{"formula": "monoclinic Cd2Pb4Te5Se", "sg": "C2/m", "case": "-1% biaxial strain parallel to (001)", "xc": "r2SCAN", "lattice constant a [Å]": 7.755, "lattice constant b [Å]": 13.20, "lattice constant c [Å]": 7.892, "density [g/cm³]": 7.774, "mean distance to the nearest neighbour [Å]": 3.029, "shortest distance from Pb to its first shell of neighbours [Å]": 3.028}
{"formula": "trigonal YBaO6I", "sg": "P312", "xc": "r2SCAN", "mean electron mass [m_e]": 0.60}
{"formula": "orthorhombic Pt2B", "sg": "Pnnm", "case": "8 GPa", "xc": "PET-OMat-S (machine-learned potential)", "volume [Å³/atom]": 13}
{"formula": "BaAg2SnSe3Te", "sg": "P1", "xc": "MS2", "remark": "doubtful", "mean electron mass [m_e]": 0.44}
{"formula": "hexagonal AlCr2Ta2C3", "sg": "P63/mmc", "xc": "MACE-MPA-0 (machine-learned potential)", "elastic constant C44 [GPa]": 150.7, "Poisson's ratio (Hill average)": 0.225, "longitudinal speed of sound in a polycrystal [km/s]": 6.447, "transverse speed of sound in a polycrystal [km/s]": 3.842, "elastic Debye temperature [K]": 565.0}
{"formula": "monoclinic CdAg2SiS2Se2", "sg": "C2", "case": "under biaxial strain of +1.6% in the (001) plane, other dimensions fixed", "xc": "PBEsol", "hole mass (harmonic mean over directions) [m_e]": 1.035, "median energy of the optical transitions [eV]": 4.489, "energy relative to the unstrained cell [meV/atom]": 4.372, "mean in-plane stress, positive in tension [GPa]": 1.971}
{"formula": "FeNi5As", "sg": "P4/mmm", "xc": "PBEsol", "energy of formation [eV/atom]": -0.1}
{"formula": "MoWS3Se", "case": "2D slab, +2% in-plane uniaxial strain perpendicular to the shortest lattice vector", "xc": "r2SCAN", "calculated band gap [eV]": 1.5}
{"formula": "CsZnCdBO3Cl2", "sg": "R3", "case": "at 1 GPa", "xc": "PET-OMat-S+D3(BJ) (machine-learned potential)", "volume [Å³/atom]": 24}
{"formula": "rhombohedral AlGdH6", "sg": "R-3m", "xc": "PBEsol+U+SOC", "net moment [μB/atom]": 0.9}
{"formula": "monoclinic Al5Cu4Ru", "sg": "C2/m", "xc": "HSE06", "calculated band gap [eV]": 0.0}
{"formula": "hexagonal AuCaSb", "sg": "P63mc", "case": "+0.8% biaxial strain parallel to (10-10)", "xc": "WC", "volume [Å³/atom]": 24, "measured": "unstrained AuCaSb (P63/mmc): volume 23.85 Å³/atom (diffraction)"}
{"formula": "Cd3S2Se", "sg": "P-4m2", "xc": "HSE06", "mean electron mass [m_e]": 0.14}
{"formula": "cubic Cu4CoNb", "sg": "F-43m", "xc": "PBEsol", "lattice constant a [Å]": 6.625, "density [g/cm³]": 9.273, "mean distance to the nearest neighbour [Å]": 2.470}
{"formula": "trigonal InCu3AuAg", "sg": "P-3m1", "case": "P-3m1 site ordering, fraction of unlike pairs = 0%", "xc": "r2SCAN", "energy of formation [eV/atom]": 0.0}
{"formula": "orthorhombic Al2Ga3P4Sb", "sg": "Imm2", "case": "+1.5% biaxial strain parallel to (001)", "xc": "PBEsol", "remark": "doubtful", "hole mass (harmonic mean over directions) [m_e]": 0.240}